Calculated properties

IrPtGe (F-43m, cubic) by PET-OMat-S (machine-learned potential) => polycrystalline shear modulus in the Voigt-Reuss-Hill approximation 69.37 GPa, Young's modulus (Voigt–Reuss–Hill average) 186.5 GPa, stiffness matrix element C11 286.8 GPa, stiffness matrix element C12 189.7 GPa, stiffness matrix element C13 121.7 GPa, stiffness matrix element C33 355.8 GPa
RuCuGa4 (Pmmm), +1.5% biaxial strain in the (001) plane by r2SCAN meta-GGA => computed VBM–CBM gap 0.00 eV
SnHfO4 (Cmmm, orthorhombic), +1% isotropic strain within the (001) plane by DFT (PBE) => average volume per atom 12.9 A^3/atom
Co8La3B2Si4 (Fmmm, orthorhombic) by DFT (PBE) => largest local spin magnetic moment μ_spin 0.000 μ_B
SiTeI2 (C2/m, monoclinic) by DFT (PBE) (remark: doubtful: it includes the strain energy of another functional's geometry) => formation energy from the elements 0.03 eV/atom
LuTaO4 (Immm) by DFT (PBEsol) => formation energy from the elements -3.24 eV/atom
Ti3MoS7Se (P3m1), +3.6% uniaxial strain along [11-20], other dimensions held by GFN1-xTB (tight binding) (remark: doubtful: it relaxed to a cell whose proportions differ from the given one's by over 8%) => electronic density of states near the Fermi level (within about 0.4 eV) 0.706 states/eV per atom, strain energy 7.105 meV/atom, uniaxial stress (+ tensile, − compressive) 4.048 GPa
Al2GaIn3P6 (P3m1, trigonal) by DFT (PBEsol) => harmonic average of the effective mass of holes over crystal directions 0.252 m_0, polycrystalline shear modulus in the Voigt-Reuss-Hill approximation 38.43 GPa, Young's modulus (Voigt–Reuss–Hill average) 98.47 GPa, stiffness matrix element C11 132.1 GPa, stiffness matrix element C12 48.45 GPa
AlMoB MAB phase by DFT (PBEsol) => computed VBM–CBM gap 0.00 eV; vs experiment: band gap = 0 eV (metallic, no gap)
In3Sc2Y3N8 (Cm, monoclinic), +2% isotropic strain within the (010) plane by PET-OMAD-S (machine-learned potential) => average volume per atom 13.2 A^3/atom
VRuSi (F-43m), on the lattice of VNiSi by DFT (PBEsol) => electronic density of states near the Fermi level (within about 0.2 eV) 1.317 states/eV per atom, mean Fermi speed 2.603 10⁵ m/s
Sb2O3 (antimony trioxide) (P-42_1c, tetragonal) by DFT (PBEsol) (remark: doubtful) => average volume per atom 15.2 A^3/atom; vs experiment: Sb2O3 (Fd-3m): volume = 17.17 Å³/atom (diffraction)
ReSSe (P-6m2, hexagonal) by rev-vdW-DF2 (remark: without LO-TO splitting) => highest optical phonon frequency at Γ 341 cm⁻¹
Si6C5Ge (P3m1) by DFT-LDA => electronic density of states near the Fermi level (within about 0.4 eV) 0.141 states/eV per atom
Sn2CuAu (P3m1, trigonal) by DFT (PBEsol) => electronic density of states near the Fermi level (within about 0.4 eV) 0.329 states/eV per atom
HfZrN2 (P4/mmm), +2% uniaxial strain along [100], other dimensions held by r2SCAN meta-GGA => electronic density of states near the Fermi level (within about 0.2 eV) 0.309 states/eV per atom, mean Fermi speed 10.14 10⁵ m/s, strain energy 6.486 meV/atom, uniaxial stress (+ tensile, − compressive) 8.961 GPa
WZrN2 (P-3m1, trigonal) by SevenNet-l3i5 (machine-learned potential) => polycrystalline shear modulus in the Voigt-Reuss-Hill approximation 108.4 GPa, Young's modulus (Voigt–Reuss–Hill average) 292.7 GPa, stiffness matrix element C11 470.8 GPa, stiffness matrix element C12 283.2 GPa, stiffness matrix element C13 220.1 GPa, stiffness matrix element C33 544.9 GPa
ordered VS1.5Se0.5 (P-6m2, hexagonal), +1.5% isotropic strain within the (0001) plane by PBE+D3(BJ) => lattice constant a 3.228 Å, c 23.26 Å, mass per unit volume 4.383 g/cm3, mean nearest-neighbour (NN) spacing 2.392 Å, shortest S–neighbor distance in the first coordination shell 2.366 Å, maximum distance from S to its first-shell neighbors 2.369 Å
L12 AuPd3, -1% isotropic strain within the (110) plane by DFT (PBE) => frequency of the lowest Γ-point optical mode (negative values denote imaginary frequencies) 117.8 cm⁻¹
NbHfO4 (I4_1/amd, tetragonal), +0.75% isotropic strain within the (100) plane by DFT (PBE) => strain energy 1.933 meV/atom, average in-plane stress (tensile positive) 4.058 GPa
Hf4Co7Ge6 (Im-3m) by DFT (PBE) => average volume per atom 14.2 A^3/atom
In2Ga2SSe3 (P3m1), -3% biaxial strain in the (0001) plane, other dimensions held by PBE+D3(BJ) => mean nearest-neighbour (NN) spacing 2.509 Å, shortest S–neighbor distance in the first coordination shell 2.391 Å, maximum distance from S to its first-shell neighbors 2.391 Å
ordered In0.5Ga0.5As (P3m1, trigonal) by DFT (PBEsol) => average volume per atom 25.4 A^3/atom
MoW2Nb2 (I4/mmm, tetragonal), (001) biaxial strain, ε∥ = +4.5%, ε⊥ = 0 by PET-OMat-S (machine-learned potential) => strain energy 104.4 meV/atom, average in-plane stress (tensile positive) 20.18 GPa
PtCo4Fe5 (P4/mmm, tetragonal) by SevenNet-0 (machine-learned potential) (remark: doubtful: it relaxed to a cell whose proportions differ from the given one's by over 8%; without LO-TO splitting) => highest optical phonon frequency at Γ 252 cm⁻¹
AlSc3O6 (Cm, monoclinic), uniaxial strain ∥ [010]: +1.6% by DFT (PBE) => average volume per atom 11.7 A^3/atom
HgBe3S2Se2 (Pmm2), -2% biaxial strain in the (010) plane by PET-OMAD-S (machine-learned potential) => strain energy 6.950 meV/atom, average in-plane stress (tensile positive) -3.162 GPa
Be2HgCdTe4 (P3m1, trigonal) by PET-OMat-S (machine-learned potential) => stiffness matrix element C44 15.56 GPa
BiSb (Fm-3m) by DFT (PBEsol) => formation energy from the elements 0.03 eV/atom
ordered Sn0.5Si0.5O2 (R-3m, rhombohedral), 8 GPa by DFT-LDA => computed VBM–CBM gap 3.30 eV
AlN (aluminum nitride) (Fm-3m, cubic) by DFT-LDA => average volume per atom 8.1 A^3/atom; vs experiment: AlN (P63mc): volume = 10.43 Å³/atom (diffraction)
Bi3Sb5 (R3m, rhombohedral) by PET-OMat-S+D3(BJ) (machine-learned potential) (remark: without LO-TO splitting) => highest optical phonon frequency at Γ 144 cm⁻¹